Computed values

With r2SCAN meta-GGA, we obtain for ScPdPtSn (F$\bar{4}$3m) a heat of formation of -0.96 eV atom⁻¹.
With DFT-LDA, we obtain for NbIrGa (P$\bar{6}$2m) a theoretical bandgap of 0.00 eV.
With DFT (PBEsol), we obtain for Zr2CoSi2 (C2/m) an electronic density of states near the Fermi level (within about 0.2 eV) of 0.706 states/eV per atom.
With HISS, we obtain for NiCd$_{2}$Zn$_{3}$O$_{6}$ (R3) a volume per atom of 13.0 Å³/atom.
Calculations on Nb3Rh (Pm-3n) (+1% uniaxial strain along [110], other dimensions held) with r2SCAN meta-GGA (remark: without LO-TO splitting) yield a highest phonon wavenumber at q = 0 (without LO–TO splitting) of 299 cm⁻¹.
When BaMnGe (P4/nmm) at ambient pressure is measured, a = 4.521, c = 7.906 Å (diffraction). Calculations on BaMnGe (P4/nmm) (at 2 GPa) with DFT (PBEsol) yield an a-axis length of 3.947 Å, a unit-cell parameter c of 9.671 Å, a theoretical density of 5.840 g/cm³, a mean nearest-neighbor separation of 2.684 Å, a smallest first-neighbour distance of barium of 3.236 Å and a d$_{max}$ from Ba to its first coordination shell of 3.236 Å.
Calculations on Cd$_{3}$Zn$_{3}$S$_{5}$Se (P3m1) with DFT (PBEsol) yield a softest optical mode frequency at q = 0 (negative if unstable) of 28.70 cm⁻¹.
Calculations on SiH$_{3}$I (Pmn2$_{1}$) (at 4.5 GPa) with CHGNet 0.3.0+D3(BJ) (machine-learned potential) yield a softest optical mode frequency at q = 0 (negative if unstable) of 57.53 cm⁻¹.